First-principles data

crystal & space group & system & expt. & method & remark & E$_{vac}$ − E$_F$ [eV] \\
\hline
TaZr$_2$C$_2$N & I4/mmm & (001) facet, 13.7 Å slab & - & PBEsol & - & 3.11 \\
WC-type niobium nitride & - & (11-20) facet, 5.9 Å slab & NbN (phase not stated): work function 3.92 eV & PBEsol & - & 4.08 \\
TiHfSi$_4$ & Amm2 & (010) facet, 3.6 Å slab & - & r2SCAN & - & 4.47 \\
silicon carbide & Ama2 & (100) facet, 4.3 Å slab & SiC (alpha, P63mc): work function 4.6 eV (300 K) & r2SCAN & - & 4.93 \\
TaTiRu2 & Pmma & (100) surface, 6.6 Å film & - & PBEsol & - & 4.69 \\
iron palladium & P-6m2 & (11-20) facet, 5.4 Å slab & - & PBE & - & 4.35 \\
Pd2BiSb & P-6m2 & (11-20) surface, 10.5 Å film & - & PBE & - & 4.43 \\
InScSe$_3$ & P3m1 & isolated sheet, layer count 3 & - & rev-vdW-DF2 & doubtful: the k-mesh, or the interpolation on it, may be too coarse & 3.89 \\
CuAgMg$_2$As$_2$ & P-4m2 & (001) facet, 13.3 Å slab & - & vdW-DF2 & - & 3.46 \\
hafnium ditelluride & P6$_3$mc & isolated sheet, 1 layer thick & - & LDA & - & 4.99 \\
fcc nickel & - & (311) facet, 5.2 Å slab & Ni (Fm-3m): work function 5.15 eV (clean metal electrode) & PBE & - & 4.21 \\
CdNiTiTe4 & - & neutral Cd vacancy in a sheet, 28-atom cell & - & LDA & doubtful & 4.82 \\
NbTaC$_2$ & R-3m & (11-20) facet, 9.4 Å slab & - & r2SCAN & - & 3.83 \\
Sb2S3 & - & Sn substituting for Sb (3-fold site) in a sheet, 1 in 12 & - & PBEsol & - & 5.65 \\
Pt$_2$GeSi & Pmn2$_1$ & (100) facet, 5.5 Å slab & - & PBEsol & - & 4.84 \\
GaRhLi$_2$ & F-43m & (110) facet, 8.4 Å slab & - & r2SCAN & - & 3.61 \\
TlLiGe & P6$_3$mc & (10-10) facet, 11.7 Å slab & - & PBE & - & 3.88 \\
GaTiSb & Fdd2 & (100) facet, 6.6 Å slab & - & PBEsol & - & 4.15 \\
WTaTe$_4$ & Cm & isolated sheet, 1 layer thick & - & r2SCAN & - & 4.96 \\
diiron silicide & I4/mmm & (001) facet, 4.4 Å slab & - & LDA & - & 4.51 \\
1T'-TaTe2 & C2/m & sheet, 1 layer & - & r2SCAN+D3(BJ) & - & 4.87 \\
YCBr & - & isolated sheet & - & PBE+SOC & - & 4.55 \\
hcp lithium & - & (0001) facet, 15.0 Å slab & Li (Im-3m): work function 2.93 eV & revPBE & - & 3.35 \\
theta-CuAl$_2$ & I4/mcm & (100) facet, 8.9 Å slab & - & AM05 & - & 3.95 \\